Computed values

When W2SeS3 in P-6m2 is calculated with r²SCAN+rVV10, the mean αL (100 K) is 4.4 ppm/°C, the mean αL (200 K) is 6.3 ppm/°C, the mean αL (300 K) is 7.1 ppm/°C, the mean αL (400 K) is 7.4 ppm/°C, the mean αL (500 K) is 7.5 ppm/°C and the mean αL (700 K) is 7.7 ppm/°C.
When AlSe in P-6m2 is calculated with r²SCAN and r²SCAN+rVV10, the static k value is 7.7.
Measurements on CdCO3 (R-3c) find a refractive index of 1.83 (at 589 nm, in the basal plane, tabulated mineral optical data). We ran DFT-HSE06 on calcite-type cadmium carbonate and found that its electronic contribution to the dielectric constant is 3.00, its refractive index is 1.73, its double refraction is 0.206, its reflectance in the transparent region below the gap is 0.072 and its clamped-ion polarisability is 5.49 Å³ per formula unit.
We ran HSE06+SOC on holes in HfGe2F8 in C2/m and found that its Seebeck coefficient S at T = 600 K and doping concentration 1e+18 cm⁻³ is 784 μV/K, its Seebeck coefficient S at T = 600 K and doping concentration 1e+19 cm⁻³ is 586 μV/K, its Seebeck coefficient S at T = 600 K and doping concentration 1e+20 cm⁻³ is 387 μV/K and its Seebeck coefficient S at T = 600 K and doping concentration 1e+21 cm⁻³ is 191 μV/K.
We ran r²SCAN+rVV10 and r²SCAN on BaAgAuGeS4 in No. 5 and found that its vibrational frequency with the highest IR intensity is 364 cm^-1, its IR intensity of the most intense mode is 299 km/mol, its IR intensity summed over all modes is 1823 km/mol and its maximum polar LO phonon wavenumber is 414 cm^-1.
We ran r²SCAN+rVV10 on BaAg2SnTeS3 in No. 1 and found that its mass-specific isochoric heat capacity at 298 K is 0.272 J/(g K).
We ran PBEsol+U on Sr3CaRhO6 in No. 167 and found that its electronic contribution to the dielectric constant is 6.21, its ε0 − ε∞ is 9.42, its refractive index is 2.49, its double refraction is 0.060, its reflectance in the transparent region below the gap is 0.182 and its clamped-ion polarisability is 23.1 Å³ per formula unit.
When La2CoInO6 in No. 14 (T/K = 300) is calculated with r²SCAN+U, the κL is 4.3 W m⁻¹ K⁻¹, the lattice thermal conductivity κ_pure of isotopically pure material is 4.3 W m⁻¹ K⁻¹, the polycrystalline lattice thermal conductivity (100 nm grain size) is 2.9 W m⁻¹ K⁻¹, the lattice thermal diffusivity αL is 1.6 mm²/s, the CV/V is 2.67 MJ/(m³ K) and the heat-capacity-weighted mean anharmonic linewidth relative to frequency (%) is 2.5.